trigonal B3P2Sb (P3m1, #156), (11-20) slab, t_film = 8.5 Å by HSE06@PBE => electron affinity 4.4 eV
rhombohedral indium(II) selenide (R3m, #160), sheet, 2 monolayers by r2SCAN+rVV10 => electron affinity 4.5 eV; vs experimental value: InSe (layered, R3m): electron affinity 4.45 eV (few layers)
In5GaTe6, sheet by HSE03 => electron affinity 3.8 eV
rhombohedral BaPbH6 (R-3m, #166), (11-20) slab, t_film = 7.2 Å by PBEsol => electron affinity 4.2 eV
3C-aluminium nitride, (110) slab, t_film = 6.2 Å by r2SCAN => electron affinity 3.0 eV; vs experimental value: AlN (wurtzite, P63mc): electron affinity 1.9 eV (298 K)
trigonal ordered CdSe0.5Te0.5 (P3m1, #156), (11-20) slab, t_film = 9.1 Å by HSEsol => electron affinity 4.0 eV
Sn2SiGe3 (P3m1), (11-20) surface, 6.3 Å film, hydrogen-capped by LDA => electron affinity 3.3 eV
tetragonal ordered Cd0.2Zn0.8Se (I-4m2, #119), (100) slab, t_film = 8.0 Å by PBEsol+D3(BJ) => electron affinity 3.9 eV
orthorhombic Cd3SeS2 (Imm2, #44), (100) slab, t_film = 10.4 Å by HSE06@PBE => electron affinity 4.2 eV
cubic disodium sulfide (Fm-3m, #225), (110) slab, t_film = 6.8 Å by LDA => electron affinity 2.7 eV
orthorhombic MgZn2O3 (Imm2, #44), (010) slab, t_film = 14.5 Å by HSE06@PBE => electron affinity 4.3 eV
Ruddlesden-Popper rubidium tetrachlorocadmate, (100) slab, t_film = 10.4 Å by PBEsol => electron affinity 3.0 eV
wurtzite CdS (P63mc), (11-20) surface, 8.3 Å film by LAK => electron affinity 4.0 eV; vs experimental value: CdS (P63mc): electron affinity 4.5 eV (approximate value)
orthorhombic ordered Hf0.5Zr0.5O2 (Pmmn, #59), (100) slab, t_film = 7.1 Å by HSE06@PBE => electron affinity 1.6 eV
SnGeSe4 (P2/m), sheet, 1 layer by LDA => electron affinity 5.6 eV
WSSe (R3m), sheet, 2 layers by PBE+D3(BJ) (remark: doubtful) => electron affinity 3.3 eV